DFT results

[r2SCAN] Mn₄CSe₂ [I4₁22]: formation enthalpy = -0.20 eV/atom
[r2SCAN] MnFeGa [P63/mmc]: net spin moment = 2.00 Bohr magnetons per atom
[r2SCAN+rVV10] KNaThF₆ [P3̄]: crystallographic density D_x = 5.15 g/cc, energy relative to competing phases = -4 meV/atom, cohesive energy of the solid = 5.43 eV/atom; vs experiment: density 4.987 g/cm³ (X-ray density, X-ray diffraction)
[r2SCAN+U] Ca₂CoZr₂O₇ [C2/c]: net spin moment = 0.00 Bohr magnetons per atom
[r2SCAN+U] MnWO4 [Cc]: crystallographic density D_x = 7.12 g/cc; vs experiment: MnWO4 (huebnerite (wolframite type), P2/c): density 7.228 g/cm³ (298 K, X-ray density, X-ray diffraction)
[r2SCAN+rVV10] AlTcI₃Cl₄ [P6₃mc]: crystallographic density D_x = 4.07 g/cc, energy relative to competing phases = 47 meV/atom, cohesive energy of the solid = 3.23 eV/atom
[r2SCAN+rVV10] cesium calcium chloride [P6₃/mmc]: atomic volume = 31.3 Å^3/atom
[an optimally tuned hybrid (PBE-based)] KAuS2 [P4/mbm]: tuned short-range exact-exchange mixing parameter = 24.6 %, ⟨r²⟩ − ⟨r⟩² of the Wannier function used for tuning = 2.18 Å²
[HSE06] Cs₂AgNbSe₄ [Fddd]: calculated direct gap E_g^dir = 2.44 eV
[HSE06+D3] rock-salt cobalt monoxide [Fm3̄m]: net spin moment = 1.50 Bohr magnetons per atom
[r2SCAN+rVV10] Rb₂NaSbCl₆ [Fm3̄m]: crystallographic density D_x = 2.96 g/cc, energy relative to competing phases = 29 meV/atom, cohesive energy of the solid = 3.15 eV/atom
[r2SCAN] LaRe₃B₂ [P6/mmm]: net spin moment = 0.00 Bohr magnetons per atom
[HSE06] MgCdZn₂Te₄ [I4̄]: calculated bandgap energy = 2.32 eV
[r2SCAN] monoclinic lanthanum tantalate [P2₁/c]: atomic volume = 13.7 Å^3/atom; vs experiment: volume 13.58 Å³/atom (diffraction)
[PBEsol+DMFT at 600 K with a fixed double counting, paramagnetic] ZnTi₂Se₄ [Fd3̄m], double counting: fixed, kelvin: 600: E_g (DMFT, paramagnetic) = 0.0 eV, effective mass enhancement from dynamical mean-field theory = 1.8, linear specific-heat coefficient γ (DMFT, per f.u.) = 36.2 mJ/(mol K²), largest screened local moment along one axis from paramagnetic DMFT = 0.6 μB, max. local √⟨m_z²⟩ (DMFT) = 1.58 μB
[r2SCAN] FeSc3O6 [Amm2]: atomic volume = 10.9 Å^3/atom
[r2SCAN] cesium hexachlorotantalate(V) [C2/c], anion: Cl, start: crystal: ΔE_rxn for hydrolytic decomposition yielding HCl = -0.37 eV per H₂O
[r2SCAN] PdPtCuZn [P4/mmm]: formation enthalpy = -0.42 eV/atom
[r2SCAN+rVV10] KZnAs [P-6m2]: crystallographic density D_x = 3.84 g/cc, cohesive energy of the solid = 2.47 eV/atom
[r2SCAN+U] RbTiCl₄ [Cmcm]: calculated direct gap E_g^dir = 1.78 eV
[r2SCAN] LiPd₂GaO₆ [C2]: atomic volume = 11.4 Å^3/atom
[HSE06] Pb₂BiO₂(PO₄) [Cmc2₁]: calculated direct gap E_g^dir = 4.10 eV
[r2SCAN+rVV10] Tl₅YS₄ [P2/m]: modulus of elasticity in shear = 14.9 GPa, Young modulus = 38.7 GPa
[r2SCANh] HgCdO₂ [C2/m]: calculated bandgap energy = 1.77 eV